{"formula": "Sr3Lu2Ag2O5Se2", "sg": "I4/mmm", "xc": "PBEsol", "volume [Å³/atom]": 17.8}
{"formula": "Al4NSb3", "sg": "I-42m", "case": "+3% uniaxial strain parallel to [110]", "xc": "HSE03+SOC", "volume [Å³/atom]": 23.1}
{"formula": "Hf2ZrS4Se2", "sg": "Cm", "xc": "rVV10", "volume [Å³/atom]": 23.9}
{"formula": "RbK2H2F", "sg": "I4/mmm", "case": "-0.75% (001) biaxial strain", "xc": "LAK", "volume [Å³/atom]": 21.7}
{"formula": "TaNi2As2", "sg": "P-3m1", "xc": "vdW-DF-cx", "volume [Å³/atom]": 15.3}
{"formula": "calcium dialuminate", "sg": "C2/c", "xc": "MACE-MPA-0 (machine-learned potential)", "volume [Å³/atom]": 12.8, "experiment": "volume 12.43 Å³/atom (diffraction)"}
{"formula": "RbLi2CuS2", "sg": "I4/mmm", "xc": "PBEsol", "volume [Å³/atom]": 21.3}
{"formula": "MoWO6", "sg": "Pma2", "xc": "HSE06", "volume [Å³/atom]": 14.0}